DFT results

With LDA, we obtain for Pt2Al3 [#164] (remark: without LO-TO splitting) a highest zone-center phonon of 364 cm⁻¹.

Calculations on Sc4ZrHg [#123] with MACE-MPA-0 (machine-learned potential) yield a highest zone-centre vibration of the computed cell of 187.7 cm⁻¹.

Calculations on Al5P3As2 [Imm2] with LDA yield a volume of 20.9 Å³ per atom.

With PBEsol, we obtain for CaYSbS [#160] a theoretical band gap of 0.00 eV.

Calculations on fluorite-type SrCl2 [#225] (-1.5% isotropic strain within the (001) plane) with PET-MAD-S 1.6+D3(BJ) (machine-learned potential) yield a volume of 27.4 Å³ per atom. In experiments on unstrained SrCl2 (Fm-3m), the volume is 28.23 Å³/atom (diffraction).

Calculations on Na2RbRhCl6 [R3] with HSE06 yield a volume of 27.9 Å³ per atom.

Calculations on MgCu2GeTe4 [#121] (+4.5% isotropic strain within the (001) plane) with MACE-MPA-0 (machine-learned potential) (remark: without LO-TO splitting) yield a highest zone-center phonon of 206 cm⁻¹.

Calculations on Ba2LaBiO6 [Fm-3m] with vdW-DF2 yield a lowest optical phonon at the zone centre (negative if imaginary) of -144.8 cm⁻¹.

With HSE12s, we obtain for AuPbAs [#156] a bulk modulus of 60 GPa.

Calculations on Rh2CdIn [P4/mmm] with r2SCAN yield a density of states within about 0.2 eV of the Fermi level of 0.345 states/eV per atom and a mean Fermi velocity of 5.872 10⁵ m/s.

With PBEsol, we obtain for Rb2Cd2F4BrCl [#107] (external pressure of 2 GPa) a volume of 20.8 Å³ per atom.

Calculations on Ca2Si3GeO10 [#2] with HISS (remark: doubtful: it includes the strain energy of another functional's geometry) yield an energy of mixing from CaGe2O5 and CaSi2O5 in the C2/c structure of -18.68 meV/atom.

With EAM (force field), we obtain for Pt2PdCu3 [#123] (remark: doubtful: it relaxed to a cell whose proportions differ from the given one's by over 8%) a shear modulus (Hill average) of 50.21 GPa, a Young's modulus (Hill average) of 137.2 GPa, an elastic constant C11 of 257.4 GPa, an elastic constant C12 of 113.0 GPa, an elastic constant C13 of 154.3 GPa and an elastic constant C33 of 191.6 GPa.

Calculations on MgCdZnO3 [#156] (-1.5% isotropic strain within the (0001) plane) with r2SCAN yield a lattice constant a of 3.268 Å, a lattice constant c of 8.443 Å, a density of 5.320 g/cm³, a mean distance to the nearest neighbour of 1.991 Å, a shortest distance from Cd to its first shell of neighbours of 2.162 Å and a longest distance from Cd to its first shell of neighbours of 2.193 Å.

Calculations on CdHg2ZnTe3S [#6] with Stillinger-Weber (force field) yield a transverse speed of sound in a polycrystal of 1.560 km/s and an elastic Debye temperature of 168.3 K.

Calculations on Ag2B [Pnnm] (on the lattice of Pd2B) with PBEsol yield a density of states within about 0.4 eV of the Fermi level of 0.475 states/eV per atom and a highest zone-centre vibration of the computed cell of 637.8 cm⁻¹.